Computed values

Fe₅Ni in P3̄m1
functional: DFT-PBE
volume: 11.8 Å³/atom

La₂SSe₂ in P6̄m2, -0.5% (101̄0) biaxial strain
functional: DFT (r2SCAN)
volume: 34.8 Å³/atom

TaSiC₂ in P6₃mc
functional: PBE+SOC
volume: 12.4 Å³/atom

Hf₃Ti₅Si₈ in Pmm2, P = 10 GPa
functional: DFT (r2SCAN)
volume: 14.5 Å³/atom

NaYbS₂ in R3̄m, -1% strain applied along the [0001] axis
functional: SevenNet-0+D3(BJ) (machine-learned potential)
remark: doubtful: it relaxed to a cell whose proportions differ from the given one's by over 8%
volume: 21.9 Å³/atom
experiment: unstrained NaYbS2 (R-3m): volume = 22.07 Å³/atom (diffraction)

MnFe in P4/mmm
functional: DFT-PBEsol
remark: doubtful
volume: 10.1 Å³/atom

PbBiSbTe4 in I-4m2, at 4 GPa
functional: DFT (r2SCAN)
volume: 33.0 Å³/atom

InGa₂As₃ in P3m1
functional: PET-MAD-S 1.6 (machine-learned potential)
volume: 24.7 Å³/atom

rock-salt LiH
functional: PET-OMat-S+D3(BJ) (machine-learned potential)
volume: 7.2 Å³/atom
experiment: volume = 8.45 Å³/atom (diffraction)

Hf₇NbC₄ in R3m
functional: DFT-PBE
volume: 16.3 Å³/atom

TaNbO₄ in P4̄2₁m
functional: PET-OMat-S (machine-learned potential)
volume: 12.1 Å³/atom

W4Se7Te in P3m1
functional: GFN1-xTB (tight binding)
volume: 18.9 Å³/atom

Ta₂O₅ in Pmm2
functional: DFT-PBEsol
volume: 12.4 Å³/atom
experiment: Ta2O5 (Pmmm): volume = 12.73 Å³/atom (diffraction)

Cu₂SnS₃ in Cc, -2% (001) biaxial strain
functional: DFT-PBE
volume: 20.1 Å³/atom
experiment: unstrained Cu2SnS3 (Cc): volume = 20.11 Å³/atom (diffraction)

Cd₂PbSnS₄ in Cmmm
functional: PET-OMAD-S (machine-learned potential)
volume: 22.1 Å³/atom

WMoSTe₃ in P3m1, -1.2% strain applied along the [11̄00] axis
functional: rVV10
volume: 24.1 Å³/atom

PdCoOS in R3m, -2% (112̄0) biaxial strain
functional: DFT-PBEsol
volume: 12.3 Å³/atom

Pt₃Pd₄NiSi₈ in Pm, P = 12 GPa
functional: DFT (LDA)
volume: 13.4 Å³/atom

Cs₆CuAgO₂ in P6̄m2, -1% (0001) biaxial strain
functional: PET-OMat-S (machine-learned potential)
volume: 41.9 Å³/atom

Co3S4 in Fd-3m, +2.25% biaxial strain in the (001) plane
functional: DFT (r2SCAN)
volume: 14.4 Å³/atom
experiment: unstrained Co3S4 (Fd-3m): volume = 14.84 Å³/atom (diffraction)

lonsdaleite Si
functional: PET-OMAD-S (machine-learned potential)
volume: 20.0 Å³/atom
experiment: Si (Fd-3m): volume = 20.02 Å³/atom (298 K, diffraction)

Cd₄ZnSe₅ in I4̄m2, -0.8% strain applied along the [001] axis
functional: PET-OMat-S (machine-learned potential)
volume: 28.5 Å³/atom

Hf₃GeO₈ in P4̄3m, +2% (111) biaxial strain
functional: DFT-PBE
volume: 11.0 Å³/atom

InGaAsSb in R3m, +1% (0001) biaxial strain
functional: PET-OMat-S (machine-learned potential)
volume: 30.3 Å³/atom

NbMnFe₄ in P6₃mc
functional: DFT-PBEsol
volume: 11.9 Å³/atom

SnMgSe₂ in R3̄m
functional: PET-MAD-S 1.6 (machine-learned potential)
volume: 24.1 Å³/atom

cubic SrTiO3 in Pm-3m
functional: SCAN
volume: 12.0 Å³/atom
experiment: volume = 11.91 Å³/atom (diffraction)

Mg₃Zn₂CdO₆ in Pm, -1.6% strain applied along the [010] axis
functional: PET-MAD-S 1.6+D3(BJ) (machine-learned potential)
volume: 12.3 Å³/atom

CoCuAl2 in P4mm
functional: DFT-PBEsol
volume: 12.6 Å³/atom

PtNiSi4 in R-3m
functional: DFT-PBE
volume: 15.0 Å³/atom

WP in P-6m2
functional: DFT-PBEsol
volume: 14.3 Å³/atom
experiment: WP (Pnma): volume = 14.39 Å³/atom (diffraction)

TiPtS₂Se₂ in P2/m
functional: MACE-MPA-0+D3(BJ) (machine-learned potential)
volume: 19.5 Å³/atom